Calculated properties

δ′-LiAl₃ | PW91 | volume 16 Å³ per atom
Ruddlesden-Popper Sr2TiO4 (space group I4/mmm) | rigid-ion Morse (force field) | volume 14 Å³ per atom; vs experimental value: volume = 13.58 Å³/atom (diffraction)
B2 YRh (space group Pm-3m) | PET-OMAD-S (machine-learned potential) | volume 19 Å³ per atom; vs experimental value: volume = 19.77 Å³/atom (diffraction)
TiMo5Pt2 (space group P-4m2) | DFT-r2SCAN | volume 16 Å³ per atom
zinc-blende aluminum phosphide (space group F-43m), (001) plane strained biaxially by +2% | DFT-PBEsol | volume 21 Å³ per atom
TaWAl4 (space group P4/mmm) | PET-MAD-S 1.6 (machine-learned potential) | volume 15 Å³ per atom
rock-salt tin arsenide, +1% uniaxial strain parallel to [001] | DFT-PBE | volume 25 Å³ per atom
VSc (space group Pm-3m) | MACE-MPA-0 (machine-learned potential) (remark: not the ground state) | volume 19 Å³ per atom